When BaMgSe2O7 in Ama2 (on the lattice of BaMgTe2O7) is calculated with HSE06@PBE, the calculated Eg (direct) is 1.748 eV. Measurements on unstrained BaTiO3 (Pm-3m) find a band gap of 3.41 eV (thermal gap from high-temperature equilibrium conductivity (above 600 C), conductivity minimum vs PO2). We ran GW (G0W0@PBEsol) on cubic perovskite barium titanate (under biaxial strain of -2.4% in the (001) plane) and found that its calculated Eg (direct) is 3.322 eV. In the lab, AgBr (phase not stated) shows a smallest direct gap of 4.44 eV (4.2 K, exciton peak plus binding energy, optical absorption). We ran HSE06@PBE on wurtzite silver bromide and found that its calculated Eg (direct) is 2.323 eV. We ran DFT-LDA on Sr3Hf2PbO9 in P-3m1 and found that its calculated Eg (direct) is 3.378 eV. When RbOH (rubidium hydroxide) in Cmcm, #63 is calculated with optB86b-vdW, the calculated Eg (direct) is 3.246 eV. We ran DFT (PBE) on In6AlSb7 in R3, #146 (in the Ga6AlSb7 lattice) and found that its calculated Eg (direct) is 0.679 eV. In experiments on unstrained Cs2O (R-3m), the smallest direct gap is 2.2 eV (powder, 4.2 K, optical absorption). We ran revPBE+D3(BJ) on anti-CdCl2-type cesium oxide (-2.25% biaxial (0001) strain at constant perpendicular cell length) and found that its calculated Eg (direct) is 1.820 eV. We ran GW (G0W0@PBE) on YAl4BN6 in P3m1, #156 and found that its calculated Eg (direct) is 3.827 eV. We ran LDA (VWN) on Ba2TiPbO6 in Fm-3m, #225 and found that its calculated Eg (direct) is 1.548 eV. When unstrained ZrTiO4 (alloy, Pbcn) is measured, the band gap is 3.65 eV (diffuse reflectance at room temperature). When ZrTiO4 (zirconium titanate) in Cmmm, #65 (under biaxial strain of -1% in the (001) plane) is calculated with vdW-DF-C09, the calculated Eg (direct) is 2.259 eV. When a two-dimensional (2D) nanosheet of GeSSe (in the HfSSe lattice) is calculated with vdW-DF-C09, the calculated Eg (direct) is 0.336 eV. When SbTeI in P21/c is calculated with PBE0@PBE, the calculated Eg (direct) is 1.886 eV.